Computed values

monoclinic indium gold oxide (In3Au5O4) (space group C2/m), external pressure of 5 GPa by DFT-PBE => volume per atom 16.5 Å3/atom
cubic nickel silicide (NiSi2) (space group Fm-3m), external pressure of 16 GPa by DFT-PBE => unit-cell parameter a 5.284 Å, crystallographic density Dx 5.172 g/cm³, average distance from each atom to its closest neighbor 2.288 Å, shortest bond length from Si to its first coordination sphere 2.288 Å, maximum distance from Si to its first-shell neighbors 2.288 Å, change in cell volume -8.591 % [experimental value: NiSi2 (C1, Fm-3m) at ambient pressure: density 4.859 g/cm³ (X-ray); NiSi2 (cubic Fm-3m) at ambient pressure: a = 5.406 Å (diffraction)]
cubic silver vanadium oxide (AgVO3) (space group Fd-3m) by hybrid DFT (HSE06) => calculated lowest direct band-gap energy E_dir 2.269 eV
monoclinic thallium indium nitride (TlInN2) (space group Cm), strained +4.5% in shear between [001] and [010] by AM05 => E_strained − E_unstrained 4.747 meV per atom, τ 2.059 GPa
3C-SiC, biaxially strained by +2% in the (001) plane, cell otherwise fixed by DFT-PBEsol => static dielectric constant κ 10.6 [experimental value: unstrained SiC (3C, F-43m): static permittivity 9.7 (298 K)]
cubic calcium bismuth lead nitride (Ca6BiPbN2) (space group Fm-3m) by DFT (LDA) => heat of formation -1.12 eV atom⁻¹
trigonal SbPS4 (space group P3m1) by PBE+D3(BJ) => crystallographic density Dx 3.848 g/cm³, average distance from each atom to its closest neighbor 2.489 Å, unit-cell parameter a 3.464 Å, lattice constant c 11.67 Å, average distance from the P site to its 6 nearest neighbors 2.390 Å
rhombohedral indium gallium zinc oxide (InGaZnO4) (space group R3m), +1.5% equibiaxial strain in (0001) by HSE03 => calculated lowest direct band-gap energy E_dir 2.537 eV [experimental value: unstrained InGaZnO4 (R-3m): band gap 3.5 eV (single crystal)]
GeSb2Se4 (space group I-4m2) by MACE-MPA-0 (machine-learned potential) => lowest ω_opt(Γ) (< 0 if imaginary) -105.0 1/cm
cubic thallium niobium selenide (Tl3NbSe4) (space group I-43m), +2% equibiaxial strain in (110) by HSE06@PBE => calculated lowest direct band-gap energy E_dir 2.695 eV
orthorhombic B3PAs2 (space group Imm2) by WC => orientationally averaged effective hole mass (harmonic average) 0.260 m_0
VSe2 (space group P-3m1) by WC => magnetization M 0.00 Bohr magnetons per atom
cubic Ni-Cu-Al compound NiCuAl (space group F-43m) by PET-OMat-S (machine-learned potential) => heat of formation -0.08 eV atom⁻¹
CdHF (space group F-43m) by DFT-PBE => volume per atom 13.0 Å3/atom
monoclinic tantalum chromium vanadium nitride (TaCr3VN5) (space group Cm), +3.6% uniaxial deformation along [010] by SCAN => DOS within ~0.2 eV of EF 0.746 states/eV per atom, E_strained − E_unstrained 18.39 meV per atom, applied uniaxial stress (σ > 0 for tension) 18.41 GPa
AuCrO2 (space group C2/m) by DFT-PBEsol => orientationally averaged effective hole mass (harmonic average) 0.722 m_0, max. atomic spin moment ms 2.260 μ_B
monoclinic yttrium scandium gallium nitride (YScGaN3) (space group Cm), -3% equibiaxial strain in (001) by PET-OMAD-S (machine-learned potential) => E_strained − E_unstrained 25.81 meV per atom, average in-plane stress (σxx + σyy)/2 (tensile > 0) -12.10 GPa
hexagonal Nb2SeS (space group P-6m2) by DFT-PBEsol (remark: doubtful: it includes the strain energy of another functional's geometry) => heat of formation -0.85 eV atom⁻¹
triclinic platinum lead phosphide (PtPb3P2) (space group P1) by DFT-PBE => volume per atom 26.4 Å3/atom
trigonal Y2O2Se (space group P-3m1), +1% uniaxial deformation along [0001] by SevenNet-l3i5 (machine-learned potential) => volume per atom 17.7 Å3/atom
SnGe7Si4 (space group P3m1), +2% biaxial strain in the (0001) plane by DFT-PBEsol => E_strained − E_unstrained 8.826 meV per atom, average in-plane stress (σxx + σyy)/2 (tensile > 0) 3.127 GPa
monoclinic TaNbAsSb (space group Pc) by PET-OMat-S (machine-learned potential) => K0 146 GPa
platinum selenide (PtSe2), atomically thin sheet, +4% in-plane uniaxial strain perpendicular to the shortest lattice vector by HSE06@PBE => calculated VBM–CBM gap 1.69 eV
β-tridymite SiO2 (space group P63/mmc), +2.25% shear strain between [0001] and [1-100] by HSE06@PBE => calculated lowest direct band-gap energy E_dir 7.127 eV [experimental value: unstrained SiO2 (P42/mnm): optical gap 8.75 eV (single crystal, 290 K, optical absorption threshold)]